Computed values

| compound | symmetry | system | experimental value | method | remark | ionization energy [eV] |
|---|---|---|---|---|---|---|
| CuRbCl<sub>3</sub> | #15 | (0 0 1) face, Cl termination above Rb, from the bulk band edges | - | HSE06 | - | 7.05 |
| FeCo<sub>2</sub>O<sub>4</sub> | #74 | (0 0 1) face, half a layer of Co termination above 2 O, from the bulk band edges | - | r2SCAN+U | - | 4.81 |
| NaHoSe2 | R-3m | (10-14) surface, ending in NaHoSe2 over NaHoSe2, from the bulk band edges | - | r2SCAN+rVV10 | 4f levels left out | 5.27 |
| beta-TiBa<sub>2</sub>O<sub>4</sub> | - | (0 1 1) face, O termination above O and Ba, from the bulk band edges | - | HSE06 | - | 5.76 |
| BiCsGeS<sub>4</sub> | #14 | (1 0 0) face, BiS<sub>2</sub> termination above S, from the bulk band edges | - | HSE06 | - | 6.00 |
| Pb<sub>3</sub>O<sub>3</sub>H<sub>2</sub>I<sub>2</sub> | #12 | (1 0 0) face, I termination above Pb, from the bulk band edges | - | r²SCAN | - | 6.19 |
| monoclinic ErO(OH) | - | (001) surface plane, terminated by O over H, from the bulk band edges | - | r²SCAN | 4f levels left out | 4.82 |
| SnZn<sub>2</sub>GeP<sub>4</sub> | #82 | (0 0 1) face, half a layer of P termination above ZnGe, from the bulk band edges | - | HSE06 | - | 5.85 |
| SrNaBO<sub>3</sub> | #14 | (0 0 1) face, Na termination above O, from the bulk band edges | - | HSE06 | - | 5.14 |
| CsLaS<sub>2</sub>O<sub>8</sub> | #14 | (1 0 -1) face, half a layer of O termination above half a layer of O, half a layer of O, S, half a layer of O, CsLaO, S, O, O, O, O, O, O, S, CsLaO and 2 O, from the bulk band edges | - | r²SCAN | - | 7.69 |
| Hf<sub>2</sub>Ag<sub>3</sub>F<sub>14</sub> | #2 | (1 1 0) face, F termination above Ag, from the bulk band edges | - | HSE06 | - | 9.28 |
| SnSi<sub>2</sub>O<sub>6</sub> | #15 | (1 0 0) face, O termination above Sn, from the bulk band edges | - | r²SCAN | - | 8.59 |
| Gd3ScO6 | R-3 | (21-34) surface, ending in GdO over GdO and O, from the bulk band edges | - | r²SCAN | - | 5.24 |
| Sr<sub>2</sub>LiNH<sub>2</sub> | #62 | (1 0 1) face, SrH termination above H, from the bulk band edges | - | HSE06 | - | 3.15 |
| Ga<sub>4</sub>CdP<sub>4</sub>S | #160 | (01-120) face, S termination above CdGa<sub>4</sub>P<sub>4</sub>, from the bulk band edges | - | HSE06 | - | 5.87 |
| Sr2Ag(AsO4)2 | C2/m | (310) surface, ending in 2 O over O, from the bulk band edges | - | HSE06 | - | 7.28 |
| NiNaK<sub>2</sub>F<sub>6</sub> | #139 | (1 0 0) face, 2 F termination above K<sub>2</sub>NaNiF<sub>2</sub>, from the bulk band edges | - | r2SCAN+U | - | 7.36 |
| BaRe<sub>2</sub>O<sub>8</sub>·H<sub>2</sub>O | #2 | (0 1 0) face, half a layer of O<sub>2</sub>H<sub>4</sub> termination above O, from the bulk band edges | - | r²SCAN | - | 8.22 |
| PbCl2-type BaBrCl | - | (1 0 0) face, Cl termination above Br, from the bulk band edges | - | r2SCAN+rVV10 | - | 8.01 |
| Lu2SiO5 | P21/c | (001) surface, ending in O over half a plane of Lu2Si2O2, O, O and O, from the bulk band edges | - | HSE06 | - | 8.90 |
| ZnCdTe<sub>2</sub> | #115 | (1 1 2) face, Te termination above CdZn, from the bulk band edges | - | r2SCAN+rVV10 | - | 5.38 |
| TiGeTe<sub>6</sub> | #12 | (1 0 0) face, 2 Te termination above 2 Te and Te, from the bulk band edges | - | HSE06 | - | 4.95 |
| LiGdCl4 | I41/a | (112) surface, ending in half a plane of Cl over Cl, half a plane of Cl and Cl, from the bulk band edges | - | r²SCAN | - | 8.45 |
| Sr3ZnCoO6 | C2/c | (110) surface, ending in O over SrZn, O, Sr and O, from the bulk band edges | - | r2SCAN+U | - | 4.50 |
| Lu2O3 | Ia-3 | (111) surface, ending in 3 O over 3 O and 3 O, from the bulk band edges | - | r²SCAN | - | 6.08 |
| antimonselite (Sb<sub>2</sub>Se<sub>3</sub>) | - | (2 0 1) face, Se termination above Sb, from the bulk band edges | Sb2Se3 (orthorhombic, Pbnm setting, Pnma): ionisation energy 5.13 eV ((100) face, XPS valence band edge and secondary electron cut-off) | r2SCAN+rVV10 | - | 5.32 |
| alpha-ZnP2 | P43212 | (101) surface, ending in ZnP over P, from the bulk band edges | - | r²SCAN | - | 5.52 |
| Ge<sub>8</sub>Se<sub>7</sub>S | #2 | (1 -1 2) face, 4 Se termination above Se<sub>3</sub>S, from the bulk band edges | - | r2SCAN+rVV10 | - | 5.31 |
| ReRbO<sub>4</sub> | #88 | (1 1 2) face, O termination above O and O, from the bulk band edges | - | HSE06 | - | 8.74 |
| chalcopyrite MgSiP<sub>2</sub> | - | (1 1 0) face, P termination above MgSi, from the bulk band edges | - | HSE06 | - | 5.90 |
| mawsonite SnFe<sub>2</sub>Cu<sub>6</sub>S<sub>8</sub> | - | (1 1 1) face, Cu<sub>2</sub>FeSnS<sub>4</sub> termination above Cu<sub>4</sub>FeS<sub>4</sub>, from the bulk band edges | - | r²SCAN | - | 5.49 |
| V<sub>4</sub>OF<sub>11</sub> | #1 | (0 1 0) face, 2 F termination above V<sub>2</sub>OF, from the bulk band edges | - | r2SCAN+U | - | 7.58 |